According to PET-OMat-S (machine-learned potential), trigonal ordered Ge₀.₂₅Si₀.₇₅ in P3m1 (+1.6% biaxial strain in the (0001) plane) has an average lattice thermal conductivity at 300 K of 59.38 W/m·K, a phonon thermal conductivity κ_ph in the plane normal to c at 300 K of 66.02 W/m·K, a c-axis lattice thermal conductivity at 300 K of 46.11 W/m·K and a directionally averaged lattice thermal conductivity at 300 K without isotope scattering of 66.27 W/m·K. In the lab, Ge0.25Si0.75 (alloy, amorphous) shows a thermal conductivity of 0.76 W/(m K) (298 K, sputtered film, out-of-plane) and a thermal conductivity of 0.76 W/(m K) (film, differential 3-omega). At the PET-MAD-S 1.6 (machine-learned potential) level, B4 zinc monoxide (+3.6% biaxial strain in the (0001) plane) shows an average lattice thermal conductivity at 300 K of 43.56 W/m·K, a phonon thermal conductivity κ_ph in the plane normal to c at 300 K of 42.52 W/m·K, a c-axis lattice thermal conductivity at 300 K of 45.62 W/m·K and a directionally averaged lattice thermal conductivity at 300 K without isotope scattering of 47.26 W/m·K. Measurements on unstrained ZnO (P63mc) find a thermal conductivity of 60 W/(m K) (300 K) and a thermal conductivity of 54 W/(m K) (single crystal, along c, 300 K). Measurements on unstrained ZnO (wurtzite, P63mc) find a thermal conductivity of 60 W/(m K) (in the basal plane). At the PET-OMat-S (machine-learned potential) level, AlInP2 in P-4m2 shows an average lattice thermal conductivity at 300 K of 32.41 W/m·K, a phonon thermal conductivity κ_ph in the plane normal to c at 300 K of 36.57 W/m·K, a c-axis lattice thermal conductivity at 300 K of 24.10 W/m·K and a directionally averaged lattice thermal conductivity at 300 K without isotope scattering of 32.50 W/m·K. At the PET-OMAD-S (machine-learned potential) level, trigonal Zn₂CaP₂ in P-3m1 shows an average lattice thermal conductivity at 300 K of 5.665 W/m·K, a phonon thermal conductivity κ_ph in the plane normal to c at 300 K of 6.250 W/m·K, a c-axis lattice thermal conductivity at 300 K of 4.495 W/m·K and a directionally averaged lattice thermal conductivity at 300 K without isotope scattering of 5.839 W/m·K. As measured, it has a thermal conductivity of 3.3 W/(m K) (295 K, experimental lattice thermal conductivity). According to DFT-PBEsol, zinc-blende AlP in F-43m has an average lattice thermal conductivity at 300 K of 87.80 W/m·K and a directionally averaged lattice thermal conductivity at 300 K without isotope scattering of 87.80 W/m·K. Measurements on AlP (F-43m) find a thermal conductivity of 0.9 W/(cm K) (300 K). At the DFT-PBEsol level, calcite calcium carbonate shows an average lattice thermal conductivity at 300 K of 3.048 W/m·K, a phonon thermal conductivity κ_ph in the plane normal to c at 300 K of 3.042 W/m·K, a c-axis lattice thermal conductivity at 300 K of 3.059 W/m·K and a directionally averaged lattice thermal conductivity at 300 K without isotope scattering of 3.055 W/m·K. Experiment gives it a thermal conductivity of 4.64 W/(m K) (calcite), a thermal conductivity of 0.046 W/(cm K) (single crystal, in the basal plane, at 273 or 293 K) and a thermal conductivity of 5.44 W/(m K) (calcite, single crystal, along c, 273 K). At the PET-MAD-S 1.6 (machine-learned potential) level, tetragonal SnSi₂ in I-4m2 shows an average lattice thermal conductivity at 300 K of 43.43 W/m·K, a phonon thermal conductivity κ_ph in the plane normal to c at 300 K of 47.98 W/m·K, a c-axis lattice thermal conductivity at 300 K of 34.33 W/m·K and a directionally averaged lattice thermal conductivity at 300 K without isotope scattering of 48.08 W/m·K. At the PET-OMat-S (machine-learned potential) level, hexagonal lanthanum trichloride in P6₃/m (-4.5% biaxial strain in the (0001) plane) shows an average lattice thermal conductivity at 300 K of 2.138 W/m·K, a phonon thermal conductivity κ_ph in the plane normal to c at 300 K of 1.849 W/m·K, a c-axis lattice thermal conductivity at 300 K of 2.717 W/m·K and a directionally averaged lattice thermal conductivity at 300 K without isotope scattering of 2.153 W/m·K.